Computed values

According to revPBE, orthorhombic LaZrNO2 in Pmma (at a pressure of 5 GPa) has an electron band mass of 0.51 m0. According to PBE, tetragonal CrMoO6 in P4mm has a mean atomic volume of 15 A^3/atom. According to optB88-vdW, hexagonal ZrMn6Sn6 in P6/mmm (remark: doubtful: the average over energy may be far from the value at the Fermi level itself, and can even change the other way) has a density of electronic states g(E) within roughly 0.4 eV on either side of the Fermi level of 0.580 states/eV per atom and a near-E_F spin polarization of 0.35 %. At the revPBE+D3(BJ) level, trigonal GaAl2F9 in P-3m1 (remark: doubtful) shows a hole effective mass (harmonic mean over directions) of 2.429 m0. According to PBEsol, cubic BaSnO3 in Pm-3m (at the lattice parameters of SrSnO3) has a mean nearest-neighbour distance of 2.201 Å and an average distance from the Ba site to its 12 nearest neighbors of 2.875 Å. At the LAK level, trigonal AuCuSnBi in P3m1 shows a density of electronic states g(E) within roughly 0.2 eV on either side of the Fermi level of 0.420 states/eV per atom and a mean Fermi velocity ⟨v_F⟩ of 8.528 10⁵ m/s. According to PBE, orthorhombic YSc2AlN4 in Cccm has a hole effective mass (harmonic mean over directions) of 0.345 m0 and a ΔE relative to the I4/mmm configuration of 25.01 meV per atom. At the GFN1-xTB (tight binding) level, trigonal NbSi3C2Ge2 in P3m1 shows a density of electronic states g(E) within roughly 0.2 eV on either side of the Fermi level of 0.722 states/eV per atom. According to LAK, orthorhombic ordered Ga1.5Al0.5PBi in Amm2 has a ΔE_f of -0.2 eV atom⁻¹. As measured, MnPd (P4/mmm) has a volume of 14.84 Å³/atom (diffraction). At the PBE level, MnPd in C2/m (remark: not the ground state) shows a mean atomic volume of 15 A^3/atom. Experiment gives TaSiAs (P4/nmm) a highest zone-centre phonon of 420 cm⁻¹ (nanostructure, Raman). According to MACE-MPA-0 (machine-learned potential), TaSiAs in P4/nmm (remark: without LO-TO splitting) has a highest optical phonon frequency at Γ of 341 cm^-1. According to PBE, tetragonal Mn2FeNi in P4/mmm (+1.5% biaxial (100) strain at constant perpendicular cell length) (remark: doubtful) has a density of electronic states g(E) within roughly 0.2 eV on either side of the Fermi level of 1.538 states/eV per atom, a mean Fermi velocity ⟨v_F⟩ of 2.442 10⁵ m/s, a strain energy per atom of 8.021 meV per atom and a mean in-plane stress σ_∥ (positive = tensile) of 8.268 GPa.